DFT results

When WHfN$_{2}$ (space group P$\bar{6}$m2, #187) (under uniaxial strain of -1.5% in the [1$\bar{1}$00] direction) is calculated with DFT-PBEsol, the V/N is 10.8 A^3/atom.
We ran DFT-PBE on Li$_{8}$SiGeO$_{8}$ (space group Amm2, #38) (under uniaxial strain of -0.5% in the [010] direction) and found that its effective mass of electrons is 0.65 m0.
When L12 Au3Ni (space group Pm-3m) (at 2 GPa) is calculated with DFT-PBE (remark: doubtful), the electronic density of states near the Fermi level (within about 0.2 eV) is 0.637 states/eV per atom.
Experiment gives MgSiO3 (phase not stated) at ambient pressure a density of 3.28 g/cm³. We ran DFT-PBE on MgSiO$_{3}$ (space group C2/m, #12) (under an applied pressure of 6 GPa) and found that its mass density is 3.379 g/cm3, its average nearest-neighbor distance ⟨d$_{NN}$⟩ is 1.696 Å and its ⟨d⟩ from the Mg site to its 3 NNs is 2.009 Å.
In experiments on unstrained MoWS4 (alloy, P63/mmc), the band gap is 1.4 eV (photoluminescence at ambient conditions). We ran GW (G₀W₀@PBE) on MoWS4 (space group P-6m2) (+1.6% biaxial strain in the (0001) plane) and found that its calculated band gap is 1.19 eV.
As measured, unstrained Co2Nb (Fd-3m) has a volume of 12.95 Å³/atom (diffraction). We ran PET-OMat-S (machine-learned potential) on Co$_{2}$Nb (space group Fd$\bar{3}$m, #227) (biaxially strained by +1% in the (111) plane) and found that its V/N is 12.8 A^3/atom.
We ran DFT-r2SCAN on PtRu (space group R$\bar{3}$m, #166) and found that its electronic density of states near the Fermi level (within about 0.2 eV) is 1.329 states/eV per atom and its mean Fermi speed is 4.587 10⁵ m/s.
We ran DFT-PBE on Al$_{7}$Cu$_{3}$Co$_{4}$ (space group P3m1, #156) (under uniaxial strain of +1.6% in the [11$\bar{2}$0] direction) and found that its unit-cell parameter a is 2.748 Å, its c is 28.16 Å, its mass density is 5.490 g/cm3, its average nearest-neighbor distance ⟨d$_{NN}$⟩ is 2.470 Å, its shortest Al nearest-neighbour distance is 2.430 Å and its maximum distance from Al to its first-shell neighbors is 2.855 Å.
We ran HSE06@PBE on NaHTeO$_{4}$ (space group P2$_{1}$/c, #14) (at the lattice parameters of NaHSeO$_{4}$) and found that its calculated min. direct gap is 4.328 eV.
When TiCaO$_{2}$Se (space group P3m1, #156) is calculated with MACE-MPA-0 (machine-learned potential) (remark: without LO-TO splitting), the top zone-centre optical mode is 546 cm⁻¹.
We ran DFT-PBEsol on ZnGeN2 (space group P3m1) and found that its unit-cell parameter a is 3.172 Å, its c is 5.289 Å, its mass density is 5.982 g/cm3, its average nearest-neighbor distance ⟨d$_{NN}$⟩ is 1.874 Å and its maximum distance from N to its first-shell neighbors is 2.075 Å.
When Sn$_{4}$PbS$_{5}$ (space group I4/mmm, #139) (biaxially strained by +0.75% in the (001) plane) is calculated with DFT-PBEsol, the energy difference ΔE with respect to the unstrained lattice is 1.274 meV atom⁻¹ and the average of the two in-plane principal stresses (tension taken as positive) is 1.173 GPa.